CeCuSe2 (P21/c): theory against experiment

Volume. In the lab it is 22.62 Å³/atom (diffraction). Calculations give 22.84 Å³/atom with r²SCAN.